Simulation summary

CsCl-type CsBr (Pm-3m); DFT (PBE); atomic volume 43.0 A^3/atom
cubic TiRuTe (titanium ruthenium telluride) (No. 216); DFT (PBEsol); atomic volume 18.6 A^3/atom
1T-titanium ditelluride; DFT-LDA; atomic volume 25.2 A^3/atom; vs measured: volume 26.76 Å³/atom (diffraction)
normal spinel magnesium orthostannate; MACE-MPA-0 (machine-learned potential); atomic volume 11.6 A^3/atom
monoclinic Pt₃CoGe₂Si₂ (No. 6); DFT (PBE); atomic volume 15.1 A^3/atom
orthorhombic ordered In₀.₂₅Al₀.₇₅ (No. 47); PET-OMat-S (machine-learned potential); atomic volume 19.5 A^3/atom
tetragonal TiRuGe (titanium ruthenium germanide) (No. 129); MACE-MPA-0 (machine-learned potential); atomic volume 16.1 A^3/atom
orthorhombic HfSnO₄ (hafnium tin oxide) (No. 65); DFT (PBE); atomic volume 12.9 A^3/atom
tetragonal Ca₂SnHfO₆ (calcium tin hafnium oxide) (No. 99); DFT (PBEsol); atomic volume 13.5 A^3/atom
3C-silicon carbide (No. 216); r2SCAN meta-GGA; atomic volume 10.3 A^3/atom; vs measured: volume 10.35 Å³/atom (diffraction)
hexagonal Sb₂Ge₃O₉ (No. 176); MACE-MPA-0+D3(BJ) (machine-learned potential); atomic volume 15.3 A^3/atom; vs measured: volume 14.83 Å³/atom (diffraction)
hexagonal intermetallic CoCu (No. 187); EAM (force field); atomic volume 11.5 A^3/atom
trigonal Ga₂AlP₂As (No. 156); PET-OMAD-S (machine-learned potential); atomic volume 21.0 A^3/atom
cubic Cd₄SO₃ (No. 221); r2SCAN meta-GGA; atomic volume 14.9 A^3/atom
monoclinic Sn₄InSb₃Se₁₀ (No. 6); DFT (PBEsol); atomic volume 27.2 A^3/atom
tetragonal zircon bismuth vanadate (No. 141); PET-OMat-S (machine-learned potential); atomic volume 14.9 A^3/atom; vs measured: volume 14.63 Å³/atom (diffraction)
rhombohedral zirconium monochloride (ZrCl) (No. 166); DFT-LDA; atomic volume 21.1 A^3/atom; vs measured: volume 22.37 Å³/atom (diffraction)
rosiaite-type lead metaantimonate; DFT (PBEsol); atomic volume 14.6 A^3/atom; vs measured: volume 14.54 Å³/atom (diffraction)
trigonal intermetallic NbMo₂ (No. 164); r2SCAN meta-GGA; atomic volume 16.3 A^3/atom
CdSnMoO6 (P312); DFT (PBE); atomic volume 13.3 A^3/atom
orthorhombic intermetallic Ru₂NiAl₃ (No. 65); DFT (PBEsol); atomic volume 12.7 A^3/atom
monoclinic Cu₂AgTeS₃Cl (No. 8); DFT (PBE); atomic volume 22.2 A^3/atom
orthorhombic silicon phosphide (No. 36); rev-vdW-DF2; atomic volume 20.5 A^3/atom; vs measured: volume 20.64 Å³/atom (293 K, diffraction)
monoclinic MgSb₂ (magnesium antimonide) (No. 11); DFT (PBE); atomic volume 28.0 A^3/atom
TaMo2 (Fmmm); EAM (force field); atomic volume 16.3 A^3/atom
cubic cesium (Cs) (No. 229); PET-OMat-S (machine-learned potential); atomic volume 107.9 A^3/atom; vs measured: volume 110.45 Å³/atom (5 K, diffraction)
Nb₂AlC MAX phase (No. 194); DFT (PBE); atomic volume 14.7 A^3/atom
orthorhombic LaPd₂P₂ (lanthanum palladium phosphide) (No. 69); vdW-DF-cx; atomic volume 17.3 A^3/atom
tetragonal ordered Cd₀.₅Zn₀.₅Te (No. 122); DFT (PBEsol); atomic volume 30.7 A^3/atom
tetragonal ordered Sc₀.₅Al₀.₅N (No. 123); DFT (PBE); atomic volume 10.2 A^3/atom
GeSb2SeTe3 (R3m); DFT-LDA; atomic volume 28.0 A^3/atom
rhombohedral CdMnSeTe (No. 160); DFT (PBEsol) (remark: not the ground state); atomic volume 28.8 A^3/atom